Calculated properties

Ag7CuNi4Sn4 (Pm), +1% biaxial strain in the (010) plane
functional: MACE-MPA-0 (machine-learned potential)
volume: 17.1 Å³ per atom

Li₈SnO₆ (octalithium stannate) (R-3)
functional: PET-OMat-S (machine-learned potential)
volume: 9.0 Å³ per atom
measured: volume = 8.77 Å³/atom (diffraction)

perovskite SrVO₃, -1% biaxial strain in the (110) plane
functional: DFT-PBE
remark: doubtful
spin polarisation near the Fermi level: 15.27 %
largest spin moment on one atom: 0.318 μB

rock-salt InN (Fm-3m), -1.6% uniaxial strain along [001]
functional: DFT-PBEsol
remark: doubtful
density of states within about 0.2 eV of the Fermi level: 0.021 states/eV per atom

RbAgI₂ (P-3m1), at 2 GPa
functional: DFT-PBE
calculated band gap: 2.26 eV

TaMo (Cmmm)
functional: DFT-r2SCAN
energy of formation: -0.10 eV per atom

ordered Sr₀.₅Ca₀.₅ZrO₃ (P4/mmm)
functional: DFT (LDA)
remark: doubtful: it includes the strain energy of another functional's geometry
energy of formation: -3.63 eV per atom

Al₃PAs₂ (Imm2)
functional: PET-OMAD-S (machine-learned potential)
shear modulus (Hill average): 37.44 GPa
Young's modulus (Hill average): 95.76 GPa
Poisson's ratio (Hill average): 0.279
Vickers hardness (empirical estimate): 5.654 GPa
longitudinal speed of sound in a polycrystal: 6.091 km/s
transverse speed of sound in a polycrystal: 3.374 km/s

Ni₃PSn₂Cl (R3m), +1% uniaxial strain along [11-20]
functional: DFT-PBE
lattice constant a: 5.506 Å
lattice constant c: 13.54 Å
density: 6.682 g/cm³
mean distance to the nearest neighbour: 2.333 Å
shortest distance from Sn to its first shell of neighbours: 2.649 Å
longest distance from Sn to its first shell of neighbours: 3.293 Å

KVTeO4 (P63)
functional: PBE+U
lattice constant a: 5.994 Å
lattice constant c: 8.538 Å

Ta3NbC4 (Pm-3m)
functional: PET-OMat-S (machine-learned potential)
longitudinal speed of sound in a polycrystal: 6.566 km/s
transverse speed of sound in a polycrystal: 3.715 km/s
elastic Debye temperature: 548.6 K

NiAs₂Se₆ (P-31m)
functional: AM05
density of states within about 0.2 eV of the Fermi level: 0.793 states/eV per atom